Computed values

InSnO3 (#162), -2.4% equibiaxial strain in (0001), other strain components zero; DFT (PBEsol); theoretical smallest direct gap: 1.610 eV
SiSb4Se7 (#164); PBEsol0 (remark: doubtful); theoretical smallest direct gap: 0.773 eV
GeBi2Te4 (#166); DSH; theoretical smallest direct gap: 0.908 eV [experimental value: band gap = 0.19 eV (trigonal)]
C6H6IP (#11), uniaxially strained by -2.4% along [010], zero transverse strain; HSE06+D3; theoretical smallest direct gap: 3.877 eV
CsY2TlTe4 (P-6m2), +2.4% biaxial strain in the (0001) plane; GLLB-SC; theoretical smallest direct gap: 3.188 eV
CaSc2O4 (Pnma), +1.5% uniaxial strain along [010]; PBE0; theoretical smallest direct gap: 5.957 eV
GeI3 (#148); mTASK; theoretical smallest direct gap: 3.029 eV
Sr2Ca4SeTe5 (C2/m), +2% uniaxial strain along [010], other dimensions held; hybrid DFT (HSE06); theoretical smallest direct gap: 2.989 eV; mh* (harmonic average over directions): 0.368 m_e; strain-induced change in total energy: 2.648 meV atom⁻¹; uniaxial stress (tension positive): 1.325 GPa
ordered In0.5Ga0.5N (#166); LAK; theoretical smallest direct gap: 1.486 eV [experimental value: In0.5Ga0.5N (alloy, wurtzite, P63mc): band gap = 1.75 eV (film, 295 K, optical absorption)]
Y2SnTe4 (#8), under 0.5 GPa; hybrid DFT (HSE06); theoretical smallest direct gap: 1.223 eV; mh* (harmonic average over directions): 0.736 m_e
Cs2UO2Cl4 (#12), +1.5% isotropic strain within the (001) plane; hybrid DFT (HSE06); theoretical smallest direct gap: 4.217 eV
AgGaO2 (#156); hybrid DFT (HSE06); theoretical smallest direct gap: 2.799 eV; mh* (harmonic average over directions): 2.382 m_e [experimental value: AgGaO2 (Pna21): band gap = 2.19 eV (powder)]
Ga2TaSbO8 (#65), under 12 GPa; r2SCAN0; theoretical smallest direct gap: 4.939 eV
CO2 (Pbcn); rev-vdW-DF2; theoretical smallest direct gap: 6.391 eV
o-HfO2 (#29), applied [010]–[001] shear of +1.12%; hybrid DFT (HSE06); theoretical smallest direct gap: 6.352 eV; strain-induced change in total energy: 0.417 meV atom⁻¹; shear stress: 1.123 GPa [experimental value: unstrained HfO2 (monoclinic, P21/c): smallest direct gap = 5.61 eV (powder, 300 K, diffuse reflectance)]
Sr2Ag2MgO2Se2 (I4/mmm); DFT-LDA; theoretical smallest direct gap: 0.759 eV
ordered Sn0.5Ge2Si0.5N4 (#6), applied [100]–[010] shear of +3.6%; HSE06@PBE; theoretical smallest direct gap: 3.347 eV
ordered Al0.5Ga0.5N (#156), under uniaxial strain of +1.2% in the [0001] direction; HSE06@PBE; theoretical smallest direct gap: 4.094 eV
Ag6SnSO8 (#141), +2% equibiaxial strain in (110), other strain components zero; hybrid DFT (HSE06); theoretical smallest direct gap: 0.582 eV
O1-NiO2, under uniaxial strain of -1.6% in the [1-100] direction; PBEsol0; theoretical smallest direct gap: 3.678 eV
TlAsH4 (#5); DFT (PBEsol); theoretical smallest direct gap: 1.662 eV
Ga8Se5S3 (P3m1), +2% biaxial strain in the (0001) plane; HSE06@PBE; theoretical smallest direct gap: 1.478 eV
ordered Ba0.5Ca0.5Cd2As2 (#65); CAM-B3LYP; theoretical smallest direct gap: 2.253 eV; median optical transition energy E_med: 5.412 eV
In6WO12 (#148); mTASK; theoretical smallest direct gap: 3.800 eV